1. titanium niobium carbide TiNbC2 [P4/mmm, tetragonal]: PBEsol ρ(300 K) 16 μΩ-cm
2. calcium sulfide CaS [Fm-3m, cubic], lattice parameters set to SrS values: PBEsol average electron effective mass 0.47 mₑ
3. intermetallic Li3Ga2 [R-3m, rhombohedral]: PBEsol unit-cell parameter a 4.306 Å, c 13.68 Å, mass per unit volume 3.633 g/cm³, mean nearest-neighbour distance 2.639 Å [experiment: a = 4.367, c = 13.896 Å (diffraction)]
4. TiSi3C4 [P3m1, trigonal]: PET-OMAD-S (machine-learned potential) (remark: without LO-TO splitting) highest optical phonon frequency at Γ 855 cm^-1
5. α-NaFeO2-type NaInO2 [R-3m], on the lattice of CuInO2: PBEsol average electron effective mass 0.26 mₑ
6. antifluorite Li2Se: PBEsol hole conductivity effective mass (directional harmonic mean) 0.557 mₑ, Hill-averaged shear modulus G_H 26.89 GPa, Young's modulus E in the Hill approximation 64.30 GPa, second-order elastic constant C11 68.32 GPa, second-order elastic constant C12 18.64 GPa
7. TiP-type ZrAs [P63/mmc], +3.6% biaxial strain in the (0001) plane: r2SCAN calculated bandgap energy 0.0 eV [experiment: unstrained ZrAs (P63/mmc): band gap 0 eV (metallic, no gap)]
8. antiperovskite Sr3NSb [Pm-3m, cubic]: PBEsol calculated minimum direct band gap 0.148 eV [experiment: band gap 1.15 eV (powder, diffuse reflectance)]
9. nantokite (CuCl): PBE hole conductivity effective mass (directional harmonic mean) 0.798 mₑ [experiment: hole mass 2 m_e (experimental value from a literature table)]
10. antifluorite Na2Se [Fm-3m, cubic], +1% (111) biaxial strain: PBEsol (remark: without LO-TO splitting) highest optical phonon frequency at Γ 175 cm^-1
11. intermetallic TiCu [P3m1, trigonal]: PET-OMAD-S (machine-learned potential) second-order elastic constant C11 85.92 GPa, second-order elastic constant C12 132.8 GPa, second-order elastic constant C13 107.8 GPa, second-order elastic constant C33 202.4 GPa, second-order elastic constant C44 37.72 GPa
12. ordered Ge0.5Si0.5C [P-6m2, hexagonal]: PBE+D3 average electron effective mass 0.50 mₑ